{"compound": "trigonal RbNaCO3", "space_group": "P3m1", "system": "[0001] axis strained by -1.5%, remaining dimensions unchanged", "method": "PET-OMAD-S (machine-learned potential)", "strain energy E_s [meV/atom]": 0.385, "σ (uniaxial, tension positive) [GPa]": -0.526}
{"compound": "tetragonal Ba2TiMoO6 (barium titanium molybdenum oxide)", "space_group": "P4/mmm", "method": "PBEsol", "average DOS within approximately ±0.2 eV of the Fermi level [states/eV per atom]": 0.261}
{"compound": "scheelite SrWO4", "space_group": "I41/a", "system": "+1.2% uniaxial strain along [001]", "method": "PBEsol", "lattice parameter along the a axis [Å]": 5.404, "cell parameter along the c axis [Å]": 11.98, "calculated density [g/cc]": 6.367, "mean nearest-neighbor separation [Å]": 1.927, "min. W–1NN distance [Å]": 1.798, "maximum first-shell W–neighbour separation r_max [Å]": 1.798, "lab value": "unstrained SrWO4 (scheelite, I41/a): density 6.354 g/cm³; unstrained SrWO4 (tetragonal, I41/a): a = 5.4 Å"}
{"compound": "rhombohedral Mg-Ag compound MgAg", "space_group": "R-3m", "system": "under biaxial strain of -4.5% in the (0001) plane, other dimensions fixed", "method": "PBEsol+SOC", "average DOS within approximately ±0.2 eV of the Fermi level [states/eV per atom]": 0.310, "Fermi velocity averaged over the Fermi surface [10⁵ m/s]": 10.39}
{"compound": "orthorhombic Cu-In-Al compound CuInAl", "space_group": "Amm2", "system": "[100] axis strained by +1.5%, remaining dimensions unchanged", "method": "PBEsol", "theoretical energy band gap [eV]": 0.00}
{"compound": "monoclinic ordered Zr0.5Ti0.5CrN2", "space_group": "P2/m", "method": "WC", "average DOS within approximately ±0.2 eV of the Fermi level [states/eV per atom]": 0.245, "spin polarization ratio near the Fermi energy [%]": -67.74, "largest on-site spin moment [Bohr magnetons]": 2.306}
{"compound": "wurtzite ZnO", "space_group": "P63mc", "method": "LDA", "remark": "without LO-TO splitting", "highest-frequency Γ mode without LO–TO splitting [cm⁻¹]": 576, "lab value": "highest zone-centre phonon 552 cm⁻¹ (the silent B1 mode, at 10 K, by inelastic neutron scattering, on a single crystal)"}
{"compound": "monoclinic ordered Hg0.5Zn0.5Se0.5Te0.5", "space_group": "P2", "system": "(001)-plane biaxial strain: +1.5%", "method": "PBEsol", "strain energy E_s [meV/atom]": 2.165, "average in-plane stress (tensile positive) [GPa]": 0.895}